First-principles data

We ran Stillinger-Weber (force field) on CdHg$_{2}$S$_{2}$Te$_{2}$Zn (P3m1, #156) (-2% isotropic strain within the (0001) plane) and found that its energy relative to the unstrained cell is 6.682 meV/atom and its mean in-plane stress, positive in tension is -2.015 GPa.

We ran revPBE+D3(BJ) on a sheet of SnS2 and found that its ionization potential is 5.83 eV.

We ran HSE06@PBE on Al$_{2}$AsP (R3m, #160) and found that its theoretical smallest direct gap is 2.882 eV.

We ran DFT-PBE on AlC$_{7}$Hf$_{6}$ (R-3m, #166) (remark: doubtful) and found that its density of states within about 0.4 eV of the Fermi level is 0.291 states/eV per atom.

We ran DFT-r2SCAN on Al$_{2}$Ga$_{3}$Sb$_{5}$ (Imm2, #44) and found that its theoretical band gap is 0.93 eV. As measured, Al0.4Ga0.6Sb (alloy, F-43m) has a band gap of 1.16 eV (300 K, cast ingot, p-type 8.6e17 to 2.8e18 cm-3, optical).

When an atomically thin sheet of GeSe$_{2}$ (germanium(IV) selenide) is calculated with DFT-r2SCAN, the electron affinity is 5.71 eV.

When Al$_{2}$AsO$_{8}$P (P222, #16) is calculated with optB88-vdW (remark: doubtful), the hole mass (harmonic mean over directions) is 4.553 m_e.

We ran PET-OMAD-S (machine-learned potential) on Ga3P2Sb (I-4m2) and found that its elastic constant C44 is 45.97 GPa, its Poisson's ratio (Hill average) is 0.269, its Vickers hardness (empirical estimate) is 5.414 GPa, its longitudinal speed of sound in a polycrystal is 4.858 km/s, its transverse speed of sound in a polycrystal is 2.732 km/s and its elastic Debye temperature is 319.9 K.

We ran DFT-r2SCAN on Al$_{2}$O$_{5}$Zr (Cmcm, #63) (+2% isotropic strain within the (001) plane) and found that its lattice constant a is 3.705 Å, its lattice constant b is 9.726 Å, its lattice constant c is 10.08 Å, its density is 4.117 g/cm³, its mean distance to the nearest neighbour is 1.906 Å and its shortest distance from Al to its first shell of neighbours is 1.835 Å.

When hexagonal cadmium(II) telluride (P6$_{3}$mc, #186) (uniaxial strain ε = +1% along [1-100]) is calculated with SCAN, the hole mass (harmonic mean over directions) is 0.215 m_e. As measured, unstrained CdTe (zincblende, F-43m) has a hole mass of 0.66 m_e (77 K).

We ran DFT-PBE on GaGeMn (P4/nmm, #129) (+1% isotropic strain within the (100) plane) and found that its density of states within about 0.2 eV of the Fermi level is 0.552 states/eV per atom, its largest spin moment on one atom is 2.074 μB, its energy relative to the unstrained cell is 0.824 meV/atom and its mean in-plane stress, positive in tension is 1.323 GPa. Experiment gives unstrained GaGeMn (Cu2Sb type, P4/nmm) an ordered moment of 1.66 μB (for Mn, M(I) site).

When Co$_{2}$GePt$_{2}$Si (P-6m2, #187) is calculated with DFT-PBEsol, the density is 12.97 g/cm³, the mean distance to the nearest neighbour is 2.450 Å, the lattice constant a is 4.132 Å, the lattice constant c is 5.270 Å and the mean distance from the Pt site to its 11 nearest neighbours is 2.616 Å.

We ran DFT (LDA) on VSbS3 (P3m1) and found that its net moment is 0.40 μB per atom.

We ran DFT (LDA) on C15 TaCo2 (Fd-3m) and found that its net moment is 0.09 μB per atom.

We ran HSE06@PBE on Ca2ZrPbO6 (Fm-3m) and found that its theoretical band gap is 4.57 eV.

When C$_{2}$In$_{2}$Sr$_{3}$Zr$_{3}$ (P-4m2, #115) is calculated with PET-OMat-S (machine-learned potential), the volume is 24.1 Å³ per atom.

When AlBSb$_{2}$ (R3m, #160) (-0.5% isotropic strain within the (0001) plane) is calculated with DFT-r2SCAN, the volume is 23.5 Å³ per atom.

We ran MACE-MPA-0 (machine-learned potential) on Pt3IrSi4 (Pm) and found that its volume is 15.0 Å³ per atom.

When Zn4Hg2SeSTe4 (C2) is calculated with DFT-PBEsol, the energy of formation is -0.34 eV per atom.

We ran optB88-vdW on MgO$_{2}$Sn (Pm, #6) (under 7.5 GPa) and found that its hole mass (harmonic mean over directions) is 2.710 m_e.

When IrCu (P-6m2) (+2.25% biaxial strain in the (0001) plane) is calculated with DFT-PBE (remark: without LO-TO splitting), the top optical phonon is 242 cm⁻¹.

When Ga4B3Sb7 (R3m) is calculated with PET-OMat-S (machine-learned potential), the elastic constant C44 is 30.54 GPa, the Poisson's ratio (Hill average) is 0.257, the Vickers hardness (empirical estimate) is 5.091 GPa, the longitudinal speed of sound in a polycrystal is 4.296 km/s, the transverse speed of sound in a polycrystal is 2.458 km/s and the elastic Debye temperature is 279.1 K.

We ran DFT-PBE on Br$_{6}$CsNaPb$_{2}$ (P4/mmm, #123) (under 3 GPa) and found that its theoretical band gap is 1.39 eV.

When Co4GeSi3 (R3) (+2% biaxial strain in the (0001) plane) is calculated with GFN1-xTB (tight binding), the volume is 11.8 Å³ per atom.

When orthorhombic BaBr2 (Pnma) is calculated with DFT-PBEsol, the volume is 32.7 Å³ per atom. When BaBr2 (Pnma) is measured, the volume is 33.90 Å³/atom (diffraction).

When CoPd (P-6m2, #187) is calculated with DFT-PBE, the mean Fermi velocity is 3.189 10⁵ m/s, the spin polarisation near the Fermi level is -75.46 % and the largest spin moment on one atom is 1.994 μB. When CoPd (phase not stated) is measured, the ordered moment is 2 μB (for Co, neutron diffraction).

When TiSiO$_{4}$ (titanium orthosilicate) (P-3m1, #164) is calculated with DFT-r2SCAN, the mean electron mass is 1.29 electron masses.

When tetragonal BaTiO3 (P4mm) is calculated with DFT-PBE, the theoretical smallest direct gap is 2.344 eV. When it is measured, the smallest direct gap is 3.05 eV (tetragonal, single crystal, 298 K, from k^2 extrapolation, optical absorption edge).

We ran MACE-MPA-0 (machine-learned potential) on AlCu$_{2}$InO$_{4}$ (P-3m1, #164) and found that its energy of formation is -1.64 eV per atom.

We ran DFT-r2SCAN on Al$_{3}$Ga$_{4}$N$_{8}$Sc (Pm, #6) (uniaxial strain ε = -2% along [100]) and found that its theoretical band gap is 3.11 eV.

We ran GLLB-SC on TiO$_{2}$ (titanium(IV) oxide) (Fd-3m, #227) (-2.25% isotropic strain within the (110) plane) and found that its mean electron mass is 1.14 electron masses. Experimentally, unstrained TiO2 (anatase, I41/amd) has an electron mass of 1 m_e (smallest effective mass, slightly oxygen-deficient).

We ran rSCAN on CrF$_{12}$IrK$_{6}$ (R-3m, #166) and found that its net moment is 0.15 μB per atom.